First-principles data

lanthanum scandium aluminum oxide (LaScAl₂O₆) in No. 44, V_Sc× defect, 40-atom cell by PBE -> computed widest gap near the Fermi level 3.625 eV, computed gap between filled and empty levels 0.000 eV
WSSe in No. 164, Se_S× defect, 24-atom cell by HSE06 -> computed widest gap near the Fermi level 1.288 eV, computed gap between filled and empty levels 1.288 eV; vs lab value: WSSe (P3m1): optical gap = 1.89 eV (film, 1 layer, 4 K, reflectance contrast and photoluminescence)
Ge2Si3 in P-1, neutral Cu interstitial, 30-atom cell by RPBE -> computed widest gap near the Fermi level 0.316 eV, computed gap between filled and empty levels 0.000 eV
ordered In₀.₃₇₅Ga₀.₂₅Al₀.₃₇₅N in No. 6, C_N defect (site 5 of 8), 6.25% C by HSE06 (remark: doubtful) -> computed widest gap near the Fermi level 1.039 eV
ordered Sn₀.₅Ge₀.₅Si₂N₄ in No. 6 by LDA -> computed widest gap near the Fermi level 2.814 eV, computed gap between filled and empty levels 2.814 eV
Li2BiSbO6 in R3, neutral Li-on-Bi antisite, 40-atom cell by PBEsol -> computed widest gap near the Fermi level 1.038 eV, computed gap between filled and empty levels 0.000 eV
ordered W₀.₅Mo₀.₅Se₂ in No. 12, W_Se× defect (site 4 of 4), 24-atom cell by LDA -> computed widest gap near the Fermi level 0.541 eV, computed gap between filled and empty levels 0.000 eV; vs lab value: W0.5Mo0.5Se2 (monolayer, P63/mmc): optical gap = 1.65 eV (monolayer, 12 K, photoluminescence)
GaAlAs2 in C2 by PBEsol -> computed widest gap near the Fermi level 0.837 eV, computed gap between filled and empty levels 0.837 eV